Q: What does DFT (r2SCAN) give for Ni2Cu3Al3 (P-62m)?
A: The lattice parameter along the a axis is 6.517 Å, the unit-cell parameter c is 2.677 Å, the volumetric mass density is 6.560 g cm⁻³ and the average nearest-neighbor distance is 2.463 Å.

Task: estimate the PBEsol+SOC result for VZrTi2Ge2 (#115) (-0.5% (001) biaxial strain).
Answer: mean density of states in a window of roughly ±0.2 eV centred on E_F 0.885 states/eV per atom

Q: What does hybrid DFT (HSE06) give for La2Lu2PSbBi2 (#10)?
A: The computed band gap is 0.00 eV.

Q: What does PET-OMat-S (machine-learned potential) give for Cu3NiY4 (#123)?
A: The heat of formation is -0.28 eV/atom.

Q: What does DFT-PBEsol give for Ga2In3As4P (#160) (remark: without LO-TO splitting)?
A: The top zone-centre optical mode is 320 1/cm.

In the lab, unstrained TiN (rock-salt (B1), Fm-3m) shows a band gap of 0 eV (a metal, no gap).
Task: estimate the HISS result for rock-salt TiN (Fm-3m) (+2.4% biaxial strain in the (111) plane, other dimensions held).
Answer: computed band gap 0.00 eV

Q: What does hybrid DFT (HSE06) give for LaBa3 (#25)?
A: The average volume per atom is 56.7 Å³ per atom.

Q: What does N12 give for Li2Be2PAs (P-6m2)?
A: The direction-averaged hole mass m_h (harmonic mean) is 0.373 m_e, the arithmetic mean of the Voigt and Reuss shear moduli is 45.90 GPa, the VRH-averaged elastic modulus E is 107.8 GPa, the second-order elastic constant C11 is 221.2 GPa and the second-order elastic constant C12 is 53.40 GPa.

Task: estimate the hybrid DFT (HSE06) result for VLiBeO4 (#82) (+0.75% (100) biaxial strain).
Answer: computed E_g^dir 5.338 eV

Task: estimate the HSE06+BSE result for NbAlO4 (#216).
Answer: E_b (lowest direct exciton) 3.182 eV, excitation energy of the lowest-lying bright excitonic state 3.866 eV and index of refraction at 589 nm (excitons included) 1.630

Q: What does hybrid DFT (HSE06) give for MnLaSbO6 (#149) ((10-10) in-plane biaxial strain of -3%, no out-of-plane cell relaxation)?
A: The average nearest-neighbor distance is 1.935 Å, the shortest La–neighbor distance in the first coordination shell is 2.370 Å and the largest La–ligand distance in the first coordination shell is 2.403 Å.

Measurements on SnSe2 (P-3m1) find a volume of 25.73 Å³/atom (diffraction).
Task: estimate the r2SCAN+rVV10 result for SnSe2 (#166).
Answer: average volume per atom 26.8 Å³ per atom